monoclinic W$_{5}$Ta$_{2}$Ti (Pm, No. 6)
functional: EAM (force field)
volume: 16.5 Å³ per atom

orthorhombic Co$_{8}$Ir$_{3}$Fe$_{3}$ (Cmmm, No. 65), +3% uniaxial strain along [010]
functional: MACE-MPA-0 (machine-learned potential)
volume: 12.2 Å³ per atom

monoclinic Ta$_{5}$S$_{8}$ (C2/m, No. 12), +1.6% biaxial strain in the (100) plane
functional: r²SCAN+D3(BJ)
volume: 18.3 Å³ per atom

tetragonal Ni$_{4}$PtFe$_{2}$Mn (P4/mmm, No. 123)
functional: LDA
volume: 11.0 Å³ per atom

tetragonal HgMgBa$_{2}$As$_{4}$ (I$\bar{4}$m2, No. 119)
functional: r2SCAN
volume: 27.0 Å³ per atom

trigonal SnV$_{2}$O$_{6}$ (P$\bar{3}$1m, No. 162), spins alternating (11-20) planes
functional: r2SCAN
volume: 10.4 Å³ per atom

tetragonal PbAgSBr (P4/nmm, No. 129)
functional: r²SCAN+rVV10
volume: 34.8 Å³ per atom

BaSr2MgTe4 (Imma)
functional: SevenNet-l3i5 (machine-learned potential)
volume: 37.1 Å³ per atom

triclinic C$_{14}$H$_{12}$CoN$_{2}$O$_{10}$ (P$\bar{1}$, No. 2), at 8 GPa
functional: r²SCAN+rVV10
volume: 7.2 Å³ per atom
expt.: C14H12CoN2O10 (P-1) at ambient pressure: volume 9.77 Å³/atom (293 K, diffraction)

triclinic SiGe$_{3}$N$_{4}$O$_{2}$ (P1, No. 1), +4.5% biaxial strain in the (001) plane
functional: r2SCAN
volume: 14.2 Å³ per atom

trigonal AlCo$_{3}$Mn$_{5}$Nb$_{3}$ (P3m1, No. 156)
functional: HSE06
volume: 12.2 Å³ per atom

L10 NiFe (P4/mmm, No. 123)
functional: PBEsol
volume: 10.8 Å³ per atom
expt.: volume 11.49 Å³/atom (diffraction)